[DFT-r2SCAN] monoclinic ScFeSiSe (C2/m), m/n superlattice, m = 2, n = 2: mean atomic volume = 17.6 Å³ per atom
[DFT-r2SCAN] orthorhombic Cr2FeGa (Immm): mean atomic volume = 11.4 Å³ per atom
[DFT-HSE06] rhombohedral MgZnC2N4 (R-3m), m/n superlattice, m = 1, n = 1: mean atomic volume = 10.8 Å³ per atom
[HISS] orthorhombic LaCuAu2 (Cmcm): mean atomic volume = 21.9 Å³ per atom
[GFN1-xTB (tight binding)] hexagonal niobium diselenide (NbSe2) (P63mc): mean atomic volume = 17.4 Å³ per atom; vs experiment: NbSe2 (P-6m2): volume = 22.24 Å³/atom (diffraction)
[rVV10] trigonal HfVTe4 (P-3m1), m/n superlattice, m = 1, n = 1: mean atomic volume = 28.8 Å³ per atom
[SevenNet-0 (machine-learned potential)] BaNiPdGa (P2/m), 1 + 1 superlattice: mean atomic volume = 23.2 Å³ per atom
[AM05] W2IrRh (Pmma), 2 + 2 superlattice: mean atomic volume = 14.4 Å³ per atom
[BEEF-vdW] orthorhombic In2Au4BiSb (Amm2), m/n superlattice, m = 1, n = 1: mean atomic volume = 24.1 Å³ per atom
[DFT-PBEsol] trigonal HfZrNi2Au2Al2 (P3m1), m/n superlattice, m = 1, n = 1: mean atomic volume = 16.1 Å³ per atom
[DFT-PBEsol] monoclinic SbAs5 (Cm): mean atomic volume = 22.4 Å³ per atom
[DFT-HSE06] monoclinic CuNiZn2Ge (P2/m), m/n superlattice, m = 1, n = 1: mean atomic volume = 14.2 Å³ per atom
[DFT-r2SCAN] orthorhombic Pt2Ag5Au5 (Pmmm), m/n superlattice, m = 1, n = 1: mean atomic volume = 17.0 Å³ per atom
[LAK] orthorhombic IrGe (Pnma): mean atomic volume = 16.1 Å³ per atom; vs experiment: volume = 15.37 Å³/atom (diffraction)
[DFT (LDA)] TaSeS (R3m), 1 + 1 superlattice: mean atomic volume = 19.4 Å³ per atom
[EAM (force field)] orthorhombic Co4Ni (Immm): mean atomic volume = 11.1 Å³ per atom
[DFT-r2SCAN] cubic Laves phase ScAl2: mean atomic volume = 18.0 Å³ per atom
[DFT-PBEsol] BaSrNi2Zn2Si2Ge2 (C222), 1 + 1 superlattice: mean atomic volume = 18.3 Å³ per atom
[DFT-PBEsol] YTiGe (P4/nmm): mean atomic volume = 20.3 Å³ per atom; vs experiment: volume = 20.85 Å³/atom (diffraction)
[DFT-PBEsol] Cu3Ir (P63/mmc): mean atomic volume = 12.1 Å³ per atom
[DFT-PBEsol] Hf2CoPd (Amm2): mean atomic volume = 16.7 Å³ per atom
[rigid-ion Morse (force field)] tetragonal zirconium titanate (ZrTiO4) (I-4m2), m/n superlattice, m = 1, n = 1: mean atomic volume = 12.9 Å³ per atom
[DFT-HSE06] Hf2Ni8AgHg (P-4m2), 1 + 1 superlattice: mean atomic volume = 13.0 Å³ per atom
[DFT-PBEsol] Co8NiPd (Pmmm), 1 + 1 superlattice: mean atomic volume = 10.9 Å³ per atom